La2AgP2O (C2/m), at 600 K by DFT-r2SCAN => lattice thermal conductivity κL in the a direction 0.94 W m⁻¹ K⁻¹, κph ∥ b 2.3 W m⁻¹ K⁻¹, lattice thermal conductivity along [001] 1.2 W m⁻¹ K⁻¹
trigonal Cr2UO6 (P-31m, no. 162), absolute temperature 300 K by r2SCAN+U => lattice contribution to the thermal conductivity 25 W m⁻¹ K⁻¹, κL (isotopically pure) 25 W m⁻¹ K⁻¹, lattice thermal conductivity at a grain size of 100 nm 13 W m⁻¹ K⁻¹, lattice thermal diffusivity 9.0 mm²/s, isochoric heat capacity per unit volume 2.81 MJ/(m³ K), specific-heat-weighted anharmonic phonon linewidth in percent of frequency 0.67
monoclinic K2CoF4 (C2/m, no. 12), absolute temperature 300 K by r2SCAN+U => lattice thermal conductivity κL in the a direction 2.2 W m⁻¹ K⁻¹, κph ∥ b 2.3 W m⁻¹ K⁻¹, lattice thermal conductivity along [001] 1.6 W m⁻¹ K⁻¹
triclinic MnV2TeO7 (P-1, no. 2), absolute temperature 300 K by r2SCAN+U => lattice thermal conductivity κL in the a direction 6.3 W m⁻¹ K⁻¹, κph ∥ b 5.4 W m⁻¹ K⁻¹, lattice thermal conductivity along [001] 4.2 W m⁻¹ K⁻¹
BiFe2ScO6 (R3), at 600 K by r2SCAN+U => lattice contribution to the thermal conductivity 2.4 W m⁻¹ K⁻¹, κL (isotopically pure) 2.4 W m⁻¹ K⁻¹, lattice thermal conductivity at a grain size of 100 nm 2.0 W m⁻¹ K⁻¹, lattice thermal diffusivity 0.71 mm²/s, isochoric heat capacity per unit volume 3.34 MJ/(m³ K), specific-heat-weighted anharmonic phonon linewidth in percent of frequency 7.5
rhombohedral BiSbTe3 (R3m, no. 160), absolute temperature 300 K by r2SCAN+rVV10 => lattice thermal conductivity κL in the a direction 1.9 W m⁻¹ K⁻¹, κph ∥ b 1.9 W m⁻¹ K⁻¹, lattice thermal conductivity along [001] 0.62 W m⁻¹ K⁻¹; vs observed: BiSbTe3 (R-3m): thermal conductivity 0.6 W/(m K) (single crystal, in the basal plane, 298 K, lattice part, p-type), thermal conductivity 1 W/(m K) (lattice part, p-type)
tetragonal CaMg6VO8 (P4/mmm, no. 123), absolute temperature 300 K by r2SCAN+U => lattice thermal conductivity κL in the a direction 20 W m⁻¹ K⁻¹, κph ∥ b 20 W m⁻¹ K⁻¹, lattice thermal conductivity along [001] 18 W m⁻¹ K⁻¹
nevskite (BiSe), absolute temperature 300 K by r2SCAN+rVV10 => lattice contribution to the thermal conductivity 1.5 W m⁻¹ K⁻¹, κL (isotopically pure) 1.5 W m⁻¹ K⁻¹, lattice thermal conductivity at a grain size of 100 nm 1.2 W m⁻¹ K⁻¹, lattice thermal diffusivity 1.1 mm²/s, isochoric heat capacity per unit volume 1.35 MJ/(m³ K), specific-heat-weighted anharmonic phonon linewidth in percent of frequency 3.4; vs observed: thermal conductivity 0.6 W/(m K) (300 K, less the electrons' part)